Mn3TaHf2 in No. 166 by MACE-MPA-0 (machine-learned potential) -> bulk modulus 196 GPa
CaGeS2 in No. 227 by PBEsol -> directional harmonic mean hole mass ⟨1/m_h*⟩⁻¹ 0.978 m_0, arithmetic mean of the Voigt and Reuss shear moduli 42.02 GPa, VRH Young's modulus 104.3 GPa, C11 162.8 GPa, C12 19.10 GPa
Mg6Ba5 in No. 187 by PBEsol -> lowest zone-center optical phonon frequency (negative if imaginary) 37.13 cm^-1
2H β-CuCNS, -4.5% uniaxial strain along [11-20], other dimensions held by DD-r2SCANH -> theoretical E_gap 3.82 eV; vs experiment: unstrained CuCNS (P63mc): band gap 3.6 eV
AlLi2H5 in No. 123 by optB88-vdW -> directional harmonic mean hole mass ⟨1/m_h*⟩⁻¹ 0.867 m_0
TiFe6Ge4Si2 in P6/mmm by PET-OMat-S (machine-learned potential) (remark: without LO-TO splitting) -> maximum zone-center phonon frequency (no LO-TO splitting) 442 cm^-1
Sn2GePb in No. 122 by HSE06 -> theoretical E_gap 0.00 eV
AuRb5O2Se in No. 123 by PBEsol (remark: without LO-TO splitting) -> maximum zone-center phonon frequency (no LO-TO splitting) 597 cm^-1
Mg3Nb6O11 in P-3m1, -2.25% biaxial strain in the (0001) plane, other dimensions held by r2SCAN -> strain energy E_s 19.57 meV per atom, average in-plane stress (tensile positive) -11.87 GPa
Pt5Fe in No. 12 by PET-OMat-S (machine-learned potential) -> heat of formation -0.14 eV/atom
HgMnI2 in No. 12 by PBEsol+U -> magnetic moment 0.00 μ_B/atom
Au6PdMg in No. 139 by PBEsol -> bulk modulus 158 GPa